PBEsol predicts that CoNi₃Al₄ (space group P4/mmm, No. 123) ((001) biaxial strain, ε∥ = +1.5%) has a density of states within about 0.4 eV of the Fermi energy of 0.553 states/eV per atom.
PBE gives P_C in Ag₂Mg₂CO (space group R3m, No. 160) (at a (0001) biaxial strain of -0.8% (ordered structure's axes), site fraction 1/4) a density of states within about 0.4 eV of the Fermi energy of 0.247 states/eV per atom.
PBE gives Li8SeS3 (space group Pm-3m) a directionally averaged hole effective mass (harmonic mean) of 0.690 m_e, a Hill-averaged shear modulus GH of 30.86 GPa, a VRH Young's modulus of 73.18 GPa, a largest normal-mode wavenumber at the simulation cell's Brillouin-zone center of 498.8 cm⁻¹, an E_mix (ref. Li₂Se and Li₂S, both Fm-3m) of 5.285 meV/atom and a Poisson's ratio νH in the Hill approximation of 0.185.
vdW-DF-cx gives the (100) surface of InAl4Sb5 (space group Imm2) (6.7 Å film) an ionization potential of 4.81 eV.
PBE gives a (11-20) slab of Zn₃GeO₄ (space group R3m, No. 160) (6.8-Å-thick slab) an electron affinity of 4.48 eV.
When bulk SiO2 (phase not stated) is measured, the band gap is 9.0 eV (300 K). HSE06@PBE gives a (110) slab of orthorhombic tridymite (SiO₂) (space group C222₁, No. 20) (4.4-Å-thick slab) a calculated band-gap energy of 7.24 eV.
WC gives the (001) surface of Fe2CoPt (space group Cmcm) (8.1 Å film) an E_vac − EF of 4.76 eV.
PBE0@PBE predicts that anhydrite (CaSO₄) (space group Cmcm, No. 63) has a calculated band-gap energy of 8.91 eV.
PET-MAD-S 1.6+D3(BJ) (machine-learned potential) predicts that ordered Hf₀.₅Zr₀.₅Br₂Cl₂ (space group P2, No. 3) has a formation energy of -1.99 eV atom⁻¹.
PBE predicts that WAu (space group Pm-3m, No. 221) (remark: doubtful) has a theoretical density of 18.73 g/cc.
PBE gives the (010) surface of PdNiSi2 (space group P21/m) (5.1 Å film) an E_vac − EF of 4.55 eV.
PBEsol gives Bi substituting for Pb in PbF2 (space group Immm) (under +1.6% of biaxial strain in the (110) plane, 1 in 8) a lattice parameter a of 4.086 Å, a unit cell dimension b of 4.234 Å, a lattice parameter c of 5.987 Å, an average distance from the dopant site to its 8 nearest neighbors of 2.432 Å and a per-atom volume change ΔV/V0 of -0.048 %.
revPBE predicts that a (110) slab of B2 RuAl (12.6-Å-thick slab) has an E_vac − EF of 4.58 eV.
PBE gives neutral V_Fe (next to 8 Fe) in Fe₇Co (space group Im-3m, No. 229) (Fe-rich limit, 32-atom supercell) a formation energy E_f of 2.07 eV.
RPBE gives a neutral N vacancy (site 2 of 2) in beta-Si3N4 (space group P63/m) (28-atom cell) (remark: doubtful) a net spin magnetic moment per cell of 0.444 μ_B and a maximum atom-resolved spin moment of 0.127 μ_B.
EAM (force field) gives Ni₃Al₄ (space group C2/m, No. 12) (remark: without LO-TO splitting) a highest phonon wavenumber at q = 0 (without LO–TO splitting) of 374 cm⁻¹.
In the lab, GaS (P63/mmc) shows a band gap of 2.59 eV (beta polytype, hexagonal, 77 K). GLLB-SC predicts that β-GaS has a calculated band-gap energy of 2.59 eV.
PBEsol gives a (010) slab of W₂Mo (space group Fmmm, No. 69) (4.5-Å-thick slab) an E_vac − EF of 4.61 eV.
In experiments on InBr (Cmcm), the band gap is 2.13 eV (single crystal, 2 K, wavelength-modulated absorption). rev-vdW-DF2 predicts that InBr (space group Cmcm, No. 63) has a calculated largest spacing between adjacent energy levels near the Fermi level of 1.107 eV and a calculated electronic gap between occupied and empty levels of 1.107 eV.
PBEsol gives As substituting for P in Ga2SbP (space group P-4m2) (1 in 8) an energy of substitution of 0.02 eV.
HSE06@PBE predicts that a (010) slab of SnGeSi₄ (space group Imm2, No. 44) (H-passivated thin film, t = 18.0 Å) has an ionization potential of 4.38 eV.
In experiments on CuInS2 (I-42d), the formation enthalpy is -221.7 kJ/mol. PBE predicts that chalcopyrite CuInS2 (space group I-42d) has a formation energy of -0.50 eV atom⁻¹.
PBEsol gives a (110) slab of Heusler MnNi₂Ge (space group Fm-3m, No. 225) (8.2-Å-thick slab) a density of states within about 0.2 eV of the Fermi energy of 0.669 states/eV per atom, a spin polarization P close to the Fermi level of -21.05 % and a maximum atom-resolved spin moment of 3.857 μ_B.
Experiment gives Ta2O5 (phase not stated) an electron affinity of 3.2 eV. PBEsol gives a (010) slab of Ta₂O₅ (space group Cmmm, No. 65) (6.5-Å-thick slab) an electron affinity of 3.77 eV.